Computed values

1. monoclinic Ni8 Rh3 (C2/m, #12): r2SCAN enthalpy of formation 0.02 eV atom⁻¹
2. trigonal N2 O1 Ti6 (P-31m, #162): r2SCAN electrical resistivity of a square nanowire 8 nm wide at 300 K (r2SCAN, with any SOC correction) 45.3 μΩ·cm, Drude momentum relaxation time of electrons at 300 K in r2SCAN, with any spin-orbit coupling correction included 10.5 fs, Ziman resistivity ρe-ph at T = 77 K 3.39 μΩ·cm, plasma frequency ωp (r²SCAN, with any spin-orbit correction) 3.05 eV, d ln ρe-ph/dT at T = 300 K (r2SCAN, SOC-corrected where applicable) 0.438 % per K, resistivity anisotropy ρ_max/ρ_min (r2SCAN, with any spin-orbit correction) 1.78
3. Ag2ZnGeTe4 (I-4): phonons at Γ and the response to a field (r²SCAN+rVV10) AMSET input static dielectric constant ε0 13.7, effective polar-mode energy Epo 19 meV
4. orthorhombic La2 O5 Ti1 (Pnma, #62): r2SCAN largest eigenvalue of κ_lat (r2SCAN, phonon BTE, T = 300 K) 4.35 W/m·K
5. hexagonal Pt3 Sr7 (P63mc, #186): r2SCAN volume per atom 35.0 A^3/atom; vs lab value: Pt3 Sr7 (Pnma): volume = 34.24 Å³/atom (diffraction)
6. orthorhombic Na2 Pt4 Sb3(010) surface (Cmce, #64): r2SCAN γ_surf 0.72 J m-2
7. B20 RuGe (P213), (111) surface: r2SCAN (remark: may be polar) γ_surf 1.94 J m-2
8. Er5As4Se (Immm): isotropic Eliashberg theory in r²SCAN superconducting critical temperature Tc from the isotropic Eliashberg equations 0.0 K
9. Ta4W (I4/m), wavelength: 1064, thickness: 10: PBEsol minimum ħω_p over polarizations 6.70 eV, principal plasma energy ratio ħω_p,mid/ħω_p,max 0.85, reflectance at 1064 nm 88 %, quasi-static Q_LSPR (−ε1/ε2) at 1064 nm 2.27, lightness index L* 76, CIELAB a* 0.00
10. monoclinic Sc4 Se1 Te4 (C2/m, #12): r²SCAN+rVV10 volume per atom 26.0 A^3/atom
11. monoclinic Mg1 Ni1 O6 Si2 (C2/c, #15): r²SCAN+U theoretical density 3.89 g cm⁻³, E_hull (compound itself excluded from the hull) 14 meV per atom
12. zinc-blende Ge0.5Si0.5 (F-43m, #216): r²SCANh net magnetic moment μ 0.00 μB/atom
13. trigonal Au2 Bi1 Ca3(11-20) surface (P-3m1, #164): r²SCAN+rVV10 γ_surf 0.77 J m-2
14. MgTiIn2 (P4/mmm), (111) surface: r²SCAN+rVV10 γ_surf 1.08 J m-2
15. cubic Mo3 N1 Zn2 (P4132, #213): r2SCAN absorption length at 30.4 nm (TDDFT) 9.1 nm, absorption length at 58.4 nm (TDDFT) 7.9 nm, TD-DFT reflectivity R at λ = 30.4 nm 1.7 %, TD-DFT reflectivity R at λ = 58.4 nm 15.0 %
16. Sr2Ca2Sb2O (I4/mmm), start: r²SCAN, carriers: holes: G0W0@r²SCAN, with spin-orbit coupling where it matters, averaged at 300 K, over all directions average effective mass of holes in one-shot GW 0.39 m_0
17. tetragonal ordered Mg0.75Zn0.25Te (I-42m, #121): DD-RSH-CAM with spin-orbit coupling computed band gap Eg 3.34 eV
18. LaAu3In4 (P4/mmm): r²SCAN+rVV10 B0 90 GPa
19. Gd3InO6 (R-3), (0001) surface: r2SCAN γ_surf 1.33 J m-2
20. trigonal Ca1 Cr1 O6 Te1 (P-31c, #163): r2SCAN largest local moment 1.64 μB, magnetization 0.00 T, FM stabilisation energy against the most favourable competing order -1 meV per magnetic atom
21. Mn5Ni8Sn3 (R-3m): r2SCAN volume per atom 13.4 A^3/atom
22. MoGa12 (Im-3m): linear response in r²SCAN λe-ph 0.21
23. orthorhombic In1 Mg2 N4 P1 (Pmn21, #31): strained cells' levels (r²SCAN, without spin-orbit coupling) deformation potential E_def of the valence band 2.8 eV
24. hexagonal Cs1 Er1 Te2 (P63/mmc, #194): HSEsol static dielectric constant κ 11.4